Formula, Space group, Method, Remark, Result, experiment
2H-NiCsF3, -, r2SCAN+U, the magnetic order is undecided, net spin moment 0.40 μ_B/atom, "NiCsF3 (phase not stated): saturation moment per atom = 0.12 μB (4.2 K, not the form ordering near 2.7 K)"
Fe2AlGe, Fm-3m, r²SCAN, -, maximum atomic magnetic moment μ_max 1.17 μB; magnetisation μ0M 0.00 T; modulus of the electron spin polarization P(EF) 0.00 %; energetic preference for ferromagnetism over the lowest-lying alternative ordering -18 meV per magnetic atom, -
YAu, Cmcm, r²SCAN, -, net spin moment 0.00 μ_B/atom, -
triclinic CaAs3, "P-1, No. 2", HSE, -, theoretical bandgap 0.00 eV, "band gap = 0.17 eV (roughly, at an unstated temperature, by magneto-infrared spectroscopy, on a single crystal)"
SbSiTe3, R-3, r²SCAN, -, calculated density 5.18 g/cm³; decomposition energy ΔEd (compound minus competing phases) -22 meV/atom; energy of cohesion 2.95 eV/atom, -
monoclinic AlCo4Fe, "C2/m, No. 12", r²SCAN, -, maximum atomic magnetic moment μ_max 2.99 μB; magnetisation μ0M 1.64 T; modulus of the electron spin polarization P(EF) 60 %; energetic preference for ferromagnetism over the lowest-lying alternative ordering 58.6 meV per magnetic atom, -
tetragonal Cu4KSe3, "P4/mmm, No. 123", r²SCAN, -, net spin moment 0.00 μ_B/atom, -
monoclinic RuLaBa2O6, "C2/m, No. 12", HSE, -, band gap narrowing due to parallel spin alignment (HSE06) 0.19 eV; HSE06 band gap in the ferromagnetic state 2.23 eV, -